Calculations on monoclinic SrPbO₂ [C2/c] with r2SCAN0 yield a volume of 17.6 Å³/atom. Calculations on orthorhombic CdBeS₂ [Pna2₁] with HSE06 yield a volume of 19.1 Å³/atom. With HSE06, we obtain for LiPbInO4 [Imma] a volume of 13.5 Å³/atom. With r2SCAN, we obtain for orthorhombic Ge₂ON₂ [Cmc2₁] a volume of 13.8 Å³/atom. Experiment gives it a volume of 13.68 Å³/atom (diffraction). Calculations on mitrofanovite Pt3Te4 [R-3m] with r2SCAN+rVV10 yield a volume of 23.7 Å³/atom. In experiments on Pt3Te4 (R-3m), the volume is 23.21 Å³/atom (diffraction). Calculations on hexagonal LaPt₅ [P6/mmm] with r2SCAN yield a volume of 18.7 Å³/atom. When it is measured, the volume is 18.42 Å³/atom (diffraction). With r2SCAN+rVV10, we obtain for MgP4O6Cl10 [P-1] a volume of 22.2 Å³/atom. In the lab, it shows a volume of 23.18 Å³/atom (diffraction). Calculations on Li3Tb5Te8 [R-3m] with r2SCAN+rVV10 yield a volume of 28.5 Å³/atom.